DFT results

tetragonal Zr₃FeCo₈ (P4̄m2) | DFT (r2SCAN) | formation enthalpy: -0.18 eV/atom
triclinic Zr₁₅VO₃₂ (P1) | DFT (r2SCAN) | D_calc: 5.70 g cm⁻³ | energy above the lowest-energy combination of other phases: 18 meV per atom | cohesive energy: 7.42 eV/atom
TiTaSb (I4/mmm), (001) surface | DFT (r2SCAN) | electron work function: 3.51 eV
SrSn3Te4 (R-3m), temperature: 600, bands: hse06, carriers: holes, doping: 19 | perturbation theory (r2SCAN) | ion-clamped dielectric constant passed to AMSET: 19.5
trigonal BaSb₂O₆ (P3̄1m) | DFT (r2SCAN) | highest principal lattice thermal conductivity (LTC) at 300 K from an r2SCAN phonon BTE calculation: 10.64 W/m·K
monoclinic ordered In₁.₇₅Ga₀.₂₅O₃ (C2/c) | DFT (r2SCAN) | cell volume per atom: 12.7 A^3/atom
orthorhombic NaCuSe₂ (Pnnm), temperature: 600, bands: hse06, carriers: holes, doping: 19 | r2SCAN's bands fitted to HSE06's (with spin-orbit coupling) | electronic band gap used (HSE06 hybrid functional, spin-orbit effects included): 0.79 eV
famatinite-type Cu₃SbSe₄ | Meep, on r2SCAN+rVV10 | WGP extinction ratio at 365 nm: 19.3 dB | wire grid polarizer transmission (365 nm): 67 %
zircon-type YVO₄ | DFT (r2SCAN) | highest Γ-point phonon frequency without LO–TO splitting: 914 cm-1 | position of the strongest Raman peak between 700 and 1400 cm⁻¹: 914 cm-1 | Raman efficiency of the most intense line between 700 and 1400 cm⁻¹: 329.6 10⁻⁹ per cm and steradian | peak area of the strongest Raman mode in the 700–1400 cm⁻¹ region normalized to the area of the entire spectrum: 31 % | total Raman dS/dΩ (non-LO modes, 700–1400 cm⁻¹): 534.8 10⁻⁹ per cm and steradian; vs experimental value: highest zone-centre phonon = 890 cm⁻¹ (spontaneous Raman)
trigonal K₂Ga₂Sb₂O₇ (P3̄) | DD-r2SCANH with spin-orbit coupling | calculated bandgap energy: 5.82 eV
triclinic Bi₆CoO₁₂ (P1̄) | r2SCAN, from the elastic constants | polycrystalline P-wave velocity V_P: 3.62 km/s | v_t (polycrystal): 1.97 km/s | elastic Debye temperature: 263 K
MnSn4 (I4/mmm) | r2SCAN+rVV10 | maximum local moment m_max: 3.71 μB | unsigned degree of spin polarisation at E_F: 16 % | min(E_non-FM) − E_FM: 35 meV per magnetic atom
CuAlTeSe (Cc) | phonons at Γ and the response to a field (r2SCAN) | static permittivity entered in the AMSET transport calculation: 9.7 | polar phonon effective energy ħω_eff: 37 meV
(131)-oriented monoclinic Sc₅S₆ surface (C2/m) | DFT (r2SCAN) | surface formation energy: 0.62 J/m²
anti-K2NiF4-type Ca₄As₂O | r2SCANh (remark: without LO-TO splitting) | ω_max(Γ): 432 cm-1
Li2MgCdP2 (I-42d) | DFT (r2SCAN) | calculated bandgap energy: 1.81 eV